Calculated properties

LaCuAs2 [#129] was studied in PBEsol, where its DOS within ~0.2 eV of EF equals 0.259 states/eV per atom.
Within LDA, In2BP2As [#119] is found to have a DOS within ~0.2 eV of EF of 0.065 states/eV per atom, a Voigt–Reuss–Hill shear modulus of 34.69 GPa, a Hill-averaged Young's modulus of 91.69 GPa, a C11 of 124.2 GPa, a C12 of 56.36 GPa and a C13 of 66.60 GPa.
Within WC+SOC, CoTe (cobalt(II) telluride) [#194] (remark: doubtful) is found to have a DOS within ~0.2 eV of EF of 0.796 states/eV per atom.
TaW3 [#123] was studied in PBE, where its DOS within ~0.2 eV of EF equals 0.364 states/eV per atom and its Fermi velocity averaged over the Fermi surface equals 7.715 10⁵ m/s.
VZrC2 [#187] was studied in AM05, where its DOS within ~0.2 eV of EF equals 0.346 states/eV per atom and its Fermi velocity averaged over the Fermi surface equals 4.148 10⁵ m/s.
Within RPBE, TiTaB2 [#123] (with the lattice vectors of TiTaC2) is found to have a DOS within ~0.2 eV of EF of 0.297 states/eV per atom and a Fermi velocity averaged over the Fermi surface of 7.655 10⁵ m/s.
Within r2SCAN, TiAlN2 [#123] is found to have a DOS within ~0.2 eV of EF of 0.260 states/eV per atom and a Fermi velocity averaged over the Fermi surface of 6.557 10⁵ m/s.
In the lab, unstrained Al (Fm-3m) shows a plasma energy of 15.3 eV (Drude fit to optical data), a plasma energy of 15.1 eV (Drude plasma energy), a plasma energy of 14.76 eV (Drude parameter) and a product of resistivity and mean free path of 7.6 10⁻¹⁶ Ω m² (single crystal, by Fuchs' model, residual resistivity against thickness). Al (aluminum) (+1.6% (111) biaxial strain) was studied in PBEsol, where its DOS within ~0.2 eV of EF equals 0.397 states/eV per atom, its Fermi velocity averaged over the Fermi surface equals 14.79 10⁵ m/s, its direction-averaged Drude plasma frequency equals 12.46 eV, its Drude plasma frequency for light polarized in the basal plane equals 12.62 eV, its intraband plasma energy for polarisation parallel to the c axis equals 12.14 eV and its mean ρ0 × λ over crystal directions equals 5.020 10⁻¹⁶ Ω m².